[r²SCAN+rVV10] Bi4Ca3 (Cmcm): total magnetic moment per atom = 0.0 μB per atom
[r²SCAN+rVV10] InPbLiO4 (Imma): atomic volume = 13 Å³ per atom
[r2SCAN] InPS4 (I-4): density = 3.04 g/cm^3, decomposition energy ΔEd (compound minus competing phases) = -7 meV per atom, E_coh per atom = 3.41 eV per atom [expt.: density = 3.16 g/cm³ (tetragonal)]
[r2SCAN] Ru4Y4O13F (Imm2): largest atomic magnetic moment = 1.16 μ_B, magnetization = 0.00 T, energetic preference for ferromagnetism over the lowest-lying alternative ordering = -48.3 meV per magnetic atom
[G0W0@r²SCAN] Ca2BiO6As (Cmc21), start: r²SCAN: lowest direct r2SCAN+G0W0 bandgap = 5.44 eV, direct QP gap minus fundamental QP gap (G_0W_0 from r2SCAN) = 0.04 eV
[r2SCAN] (10-10)-oriented Al9Mn3Si surface (P63/mmc): γ_surf = 1.4 J/m^2
[py-sc-fermi, on r²SCAN's energies with HSE06's band edges] MgGeAs2 (I-42d), put: Na, on: Mg, density: 19, kelvin: 700, level: hse06-edges: log₁₀(p/cm⁻³) at 700 K = 15.3, electron chemical potential at 700 K measured from the top of the valence band = 0.55 eV
[r²SCAN, against HSE06's band edges] pyrite-type SiN2, S substituting for N: donor depth below Ec = 2.37 eV, acceptor level above the VBM = 4.43 eV, deepest defect transition level, from the nearer of the VBM and CBM = 2.37 eV
[r2SCAN] AlCdAgTe3 (C2221): E_f = -0.5 eV per atom
[r²SCAN+rVV10] (111)-oriented B1 CaSe surface: γ_surf = 1.1 J/m^2
[r2SCAN] CrB-type NbB (Cmcm): E_f = -0.9 eV per atom
[RPBE against the same mixture relaxed again] Hf3MgN4 (Pm-3m), compare: mixture: energy above the competing-phase mixture (RPBE) = -18 meV per atom
[r2SCAN] (221)-oriented Cu3BaSi2 surface (Cmcm): work function φ = 3.2 eV
[r2SCAN] GaNdSb2 (I-42d), neutral missing Ga atom (remark: 4f moments left out): vacancy-induced change in total magnetic moment = 0.00 μ_B
[r2SCAN] La2Ni12P7 (P-6): E_f = -0.8 eV per atom
[r2SCAN] In3Pd2Mg (Fd-3m): E_f = -0.5 eV per atom
[r2SCAN] Ti2Ba2O5 (P4/mmm): density = 5.78 g/cm^3, decomposition energy ΔEd (compound minus competing phases) = 49 meV per atom, E_coh per atom = 6.21 eV per atom, density of states at the Fermi energy = 0.19 per eV per atom
[r2SCAN] (11-21)-oriented V6CN2 surface (P-31m): γ_surf = 2.6 J/m^2
[the study of a defect in DD-RSH-CAM (with r²SCAN+rVV10's lattice and size correction)] Dy5CsS8 (C2/m), Se in an interstitial position (remark: 4f levels left out): DD-RSH-CAM donor ionization energy = 2.33 eV, EA − E_VBM of the defect (DD-RSH-CAM) = 2.85 eV, depth of the deepest CTL from the closest band edge (DD-RSH-CAM functional) = 1.30 eV
[r²SCAN+D4] (01-12)-oriented BiAs surface (R3m): γ_surf = 0.5 J/m^2
[r²SCAN, against HSE06's band edges] MgB9N (R-3m), Ga in an interstitial position: donor depth below Ec = 0.66 eV, acceptor level above the VBM = 2.22 eV, deepest defect transition level, from the nearer of the VBM and CBM = 0.86 eV
[HSE06] GaIn3O6 (R-3): E_f = -1.7 eV per atom
[r²SCAN+rVV10] K2GeSe3 (P-1): total magnetic moment per atom = 0.0 μB per atom
[r2SCAN] LiSc32N32 (P-43m), no spin: E_f = -2.1 eV per atom
[a search for surface states (r²SCAN)] orthorhombic TaAgO3 (remark: may differ on a face or cut of like energy): computed in-gap extent of unoccupied surface states below the bulk CBM = 0.00 eV, computed intrusion of filled surface bands into the bulk gap = 0.35 eV, computed total in-gap energy width of surface states = 0.35 eV
[r²SCAN+rVV10] Te2O3F2 (P-1): G = 25 GPa, Young's modulus E = 60 GPa
[r2SCAN] Ta2Hf2C3 (C2/m), S in an interstitial position (remark: with one C atom pushed out of its site, with the framework broken): binding energy Eb of one inserted S atom = 0.25 eV
[r2SCAN] Y3Pd4 (R-3): E_f = -0.9 eV per atom [expt.: formation enthalpy = -650 kJ/mol (give or take 0.038, by direct-synthesis calorimetry)]
[r²SCAN+U] GeVO4 (Cmmm): computed Eg = 1.4 eV
[r2SCAN] Sc2AuAgO4 (P-3m1): G = 41 GPa, Young's modulus E = 112 GPa
[r2SCAN] Er2Mo2C3 (C2/m): atomic volume = 14 Å³ per atom [expt.: volume = 14.35 Å³/atom (diffraction)]
[r²SCAN+rVV10] In2SbS (P4/mmm): bulk modulus B0 = 65 GPa